Calculated properties

## FeNbO2F4 [P1]
r2SCAN+U+rVV10 results
calculated band gap: 2.92 eV

## Mn3CoRu4 [No. 194]
DFT-r2SCAN results
crystal density: 9.87 g cm⁻³
ΔE vs. competing phases: 145 meV per atom
cohesion energy: 4.92 eV/atom
electronic DOS g(EF): 0.95 per eV per atom

## CaLuAgTe3 [No. 11]
r2SCAN+rVV10 results
shear modulus of elasticity: 19 GPa
elastic modulus: 51 GPa

## HgZn2O3 [No. 31]
r2SCAN+rVV10 results
heat of formation: -1.14 eV/atom

## silver indium sulfide [No. 160], (11-20) surface plane
DFT-r2SCAN results
surface energy: 0.31 J m⁻²

## Co2Sb2O5 [P21/c]
r2SCAN+U+rVV10 results
volume per atom: 13.2 A^3/atom

## BaPbCr2O5 [No. 4]
r2SCAN+U results
volume per atom: 15.3 A^3/atom

## Li6TiSi [No. 59]
DFT-r2SCAN results
crystal density: 1.27 g cm⁻³
ΔE vs. competing phases: 50 meV per atom
cohesion energy: 2.52 eV/atom
electronic DOS g(EF): 0.43 per eV per atom

## NaGaSe2 [No. 140]
DFT-HSE06 results
calculated band gap: 2.61 eV

## BiAsTeSe2 [No. 160]
DFT-HSE06 results
calculated lowest direct bandgap: 0.69 eV

## NbV5C3 [C2/m]
DFT-r2SCAN results
heat of formation: -0.47 eV/atom

## Mn2BeAl [No. 216]
OFR2 results
magnetic moment per atom: 0.00 Bohr magnetons per atom

## güggenite (Cu2MgO3)
r2SCAN+U results
energy gain ΔE of the spin-spiral (SS) state vs. the lowest collinear state: 0.0 meV per magnetic atom
fractional lowering of the spin-twist energy by competing exchange: 0.00 %
spin-spiral turn angle between the closest neighbors that turn, measured from collinear alignment: 0.00 deg
twist rate of the spin spiral: 0 ° per nm

## olivine MnFeSiO4
DFT-r2SCAN results
volume per atom: 11.1 A^3/atom

## CuInSnGeAs4 [No. 82]
DFT-r2SCAN results
volume per atom: 24.9 A^3/atom

## Mn2CrWO6 [No. 1]
r2SCAN+U results
heat of formation: -2.14 eV/atom

## ZnNi3S4 [No. 223]
r2SCAN+rVV10 results
volume per atom: 15.0 A^3/atom

## Co2SnO5 [No. 14], spin-restricted
r2SCAN+U+rVV10 results
crystal density: 6.79 g cm⁻³

## Na3BiNi2O6 [No. 12]
r2SCAN+U results
site magnetic moment (max.): 1.70 Bohr magnetons
spontaneous magnetization: 0.00 T
energy gain of the FM state over the most stable alternative spin configuration: -1 meV per magnetic atom
experimental value: ordered moment = 2.16 μB (for Ni, 2 K, saturation magnetisation per Ni above 8.3 T)

## WP2Se7 [No. 5]
r2SCAN+rVV10 results
crystal density: 4.84 g cm⁻³
ΔE vs. competing phases: 52 meV per atom
cohesion energy: 3.61 eV/atom

## ErNi2ScO5 [Cmcm]
r2SCAN+U results
remark: 4f levels left out
calculated band gap: 3.55 eV

## Nb5VS8 [No. 55]
DFT-r2SCAN results
site magnetic moment (max.): 2.18 Bohr magnetons
spontaneous magnetization: 0.00 T
spin polarization ratio at the Fermi energy (absolute value): 0.00 %
energy gain of the FM state over the most stable alternative spin configuration: -149 meV per magnetic atom

## Cd2Sc2O5 [No. 38]
DFT-r2SCAN results
magnetic moment per atom: 0.00 Bohr magnetons per atom

## Fe2TiSb [Fm-3m]
DFT-r2SCAN results
bulk modulus B: 151 GPa